## cubic Y₂O₃ (Ia3̄), based on the r2SCAN crystal structure
LC-ωPBE results
computed direct band gap: 10.98 eV
measured: band gap 5.6 eV (approximate value)

## rhombohedral CsGeBr₃
vdW-DF-cx results
computed direct band gap: 0.75 eV

## Cs2NaBiCl6 (Fm-3m), on the r2SCAN+rVV10 structure
DD-RSH-CAM with spin-orbit coupling results
computed direct band gap: 5.64 eV

## CdI2-type TiCl2 (P-3m1)
HSE06 results
computed direct band gap: 2.90 eV

## CsCl-type TlCl, r2SCAN+rVV10 optimized structure
PBEsol-1/2 results
computed direct band gap: 3.77 eV
measured: smallest direct gap 3.41 eV (CsCl structure, 4.2 K, X6+ to X6-)

## LiYbW₂O₈ (P2/c)
B3LYP results
computed direct band gap: 4.07 eV

## γ-Ag₂WO₄
HSE06 results
computed direct band gap: 3.36 eV
measured: band gap 3.21 eV (powder, diffuse reflectance)

## chalcopyrite LiInTe₂, r2SCAN+rVV10 optimized structure
QSGW with the vertex results
computed direct band gap: 2.85 eV
measured: band gap 1.5 eV (tetragonal, direct)

## InBr (Cmcm)
HSE06+D3 results
computed direct band gap: 1.61 eV
measured: smallest direct gap 2.33 eV (2 K, polarised reflection)

## Cs₂ZnGe₃Se₈ (P2₁2₁2₁), r2SCAN+rVV10 optimized structure
G0W0@r2SCAN results
computed direct band gap: 2.84 eV
measured: band gap 2.31 eV (orthorhombic)

## iridarsenite (IrAs₂), based on the r2SCAN crystal structure
B3LYP results
computed direct band gap: 1.85 eV

## alpha-CdSO₄
B3LYP results
computed direct band gap: 5.44 eV

## NaSc(SeO₃)₂ (Pnma), based on the r2SCAN crystal structure
HSE06 results
computed direct band gap: 5.44 eV
measured: optical gap 5.5 eV (298 K, UV-vis diffuse reflectance)

## spinel Er₂CdS₄, based on the r2SCAN crystal structure
HISS results
remark: 4f levels left out
computed direct band gap: 2.60 eV
measured: optical gap 1.8 eV (spinel, approximate, optical absorption)

## In₄Te₃ (Pnnm)
r2SCAN0 results
computed direct band gap: 1.47 eV
measured: band gap 0.48 eV

## fergusonite LaNbO4 (C2/c)
revPBE results
computed direct band gap: 4.22 eV
measured: optical gap 4.35 eV (from a fit that allows for excitons, at an unstated temperature, by diffuse reflectance, on a powder)